Computed values

HISS gives a (110) slab of MnPtCuAl (roughly 11 angstroms thick) an electron work function of 4.60 eV.

r2SCAN+rVV10 predicts that the (11-20) surface of TlCdCrCl6 (P312) (13.0 Å film) has a net magnetization of 0.33 μB per atom.

AM05 gives a Bi atom occupying a Ti lattice site (Bi$_{\mathrm{Ti}}$) in cubic Ti$_3$Pt (Pm$\bar{3}$n) (sublattice concentration 1/24) a density of states within about 0.4 eV of the Fermi energy of 1.180 states/eV per atom.

GGA-PBEsol gives neutral O in an interstitial position (O$_{\mathrm{i}}$) in tetragonal Sc$_2$ZrGa$_9$ (P4/mmm) (24-atom simulation cell) a density of states within about 0.4 eV of the Fermi energy of 0.372 states/eV per atom.

PET-OMat-S (machine-learned potential) predicts that a neutral Pd vacancy (V$_{\mathrm{Pd}}$) in rhombohedral PtPd$_3$Ga$_4$ (R3) (32-atom host supercell, chemical potentials taken from the elemental phases) has a formation energy of 1.58 eV.

PET-MAD-S 1.6 (machine-learned potential) gives Al substituting for Bi (site 1 of 2) in rhombohedral BaBiO3 (1 in 8) a substitution energy of -3.32 eV.

r²SCAN gives C14 TiZn2 (P63/mmc) a net magnetization of 0.46 μB per atom.

HSE predicts that Mg3Al (Fmmm) has a theoretical band gap of 0.00 eV.

DFT-LDA predicts that Cl substituting for O (3-fold site) in Na2BiSbO4 (C2) (1 in 16) has a theoretical largest spacing between adjacent energy levels near the Fermi level of 1.246 eV and a theoretical occupied-unoccupied gap of 0.000 eV.

r²SCAN gives a (10$\bar{1}$0)-oriented hexagonal ScZr$_2$Zn$_6$ surface (P6/mmm) (thickness t = 6.4 Å) an electron work function of 4.35 eV.

GGA-PBEsol gives monoclinic FeBiSbF$_8$ (Cm) a net magnetization of 0.36 μB per atom.

HISS predicts that a (010)-oriented monoclinic Ba$_2$Cu$_2$HfS$_5$ surface (C2/m) (thickness t = 7.8 Å) has a theoretical lowest direct band-gap energy E$_{dir}$ of 2.640 eV.

SevenNet-l3i5 (machine-learned potential) gives KH2NiPO5 (No. 31) (remark: without LO-TO splitting) an ω$_{max}$(Γ) of 3399 cm^-1.

MACE-MPA-0+D3(BJ) (machine-learned potential) gives a sheet of GaAlSeS (P-3m1) (1 layer) an enthalpy of formation of -0.65 eV per atom.

GGA-PBEsol gives hexagonal Sc$_6$MnBi$_2$ (P$\bar{6}$2m) a bulk modulus K of 74 GPa.

r2SCAN+SOC gives a Bi atom occupying a Te lattice site (Bi$_{\mathrm{Te}}$) in trigonal Hf$_3$S$_5$Te (P3m1) (sublattice concentration 1/4) (remark: doubtful) a density of states within about 0.4 eV of the Fermi energy of 0.219 states/eV per atom.

HSE predicts that hexagonal TbPtP (P$\bar{6}$m2) has a net magnetization of 2.06 μB per atom.

r2SCAN+D3(BJ) predicts that the neutral v_O defect (next to 1 Ga, 1 Mg and 2 V) in GaMgO4V (Imma) (28-atom supercell) has a density of states within about 0.4 eV of the Fermi energy of 0.116 states/eV per atom, a spin polarisation of the electronic states near the Fermi level of 99.94 %, a total spin moment m$_s$ of the cell of 8 Bohr magnetons and a largest on-site spin moment of 1.607 Bohr magnetons.

Experimentally, undoped Sr3Ti2O7 (I4/mmm) has a band gap of 3.14 eV (powder, UV-visible diffuse reflectance). HSE gives an Au atom occupying a Ti lattice site (Au$_{\mathrm{Ti}}$) in n = 2 Ruddlesden–Popper Sr$_3$Ti$_2$O$_7$ (sublattice concentration 1/8) a theoretical largest spacing between adjacent energy levels near the Fermi level of 0.897 eV and a theoretical occupied-unoccupied gap of 0.000 eV.

BEEF-vdW predicts that a neutral Se vacancy (V$_{\mathrm{Se}}$) (site 2 of 4) in monoclinic HfZr$_2$TaSe$_8$ (C2/m) (24-atom simulation cell) has a density of states within about 0.4 eV of the Fermi energy of 0.504 states/eV per atom.

HSE12s predicts that hexagonal Ca$_5$Pb$_3$ (P6$_3$/mcm) has a theoretical band gap of 0.00 eV.

HSE gives the (10-10) surface of 2H-CuAlO2 (P63/mmc) (7.4 Å film) a VBM depth below vacuum of 5.43 eV.

HSE gives a (010)-oriented monoclinic Sn$_2$Ge$_3$Se$_4$Te surface (Cm) (thickness t = 6.1 Å) a mean nearest-neighbour distance of 2.557 Å, a slab thickness d between the centres of the outermost atoms of 4.242 Å and a minimum interatomic distance of 2.301 Å.

HSE predicts that a (10$\bar{1}$0)-oriented Hf$_2$TlC MAX phase surface (thickness t = 8.6 Å) has a theoretical band gap of 0.00 eV.